First-principles data

Calculations on Y2Ta2O9 in C2/m with vdW-DF2 yield a volume of 14.6 Å³ per atom.
With DFT-PBE, we obtain for VNbTa₂O₁₀ in Pm (-1.5% [001] uniaxial strain) a volume of 13.7 Å³ per atom.
Calculations on Al₂AgCo in P4/mmm with rVV10 yield a volume of 14.3 Å³ per atom.
When SiO2 (P3121) is measured, the volume is 12.58 Å³/atom (diffraction). With DFT-PBE, we obtain for SiO2 in I41/amd a volume of 8.8 Å³ per atom.
With DFT-PBEsol, we obtain for Ba₂CsAsBr₂ in P-6m2 a volume of 39.8 Å³ per atom.
With r2SCAN+rVV10, we obtain for GaIn₃PSb₃ in Pmm2 (+2.4% [001] uniaxial strain) a volume of 30.9 Å³ per atom.
With PET-OMat-S (machine-learned potential), we obtain for ordered Hf₀.₂₅Zr₀.₇₅O₂ in Pmm2 (under biaxial strain of -1% in the (100) plane) a volume of 11.3 Å³ per atom.
Calculations on SnCdSb₂ in P3m1 (+2% [0001] uniaxial strain) with DFT-PBEsol yield a volume of 34.5 Å³ per atom.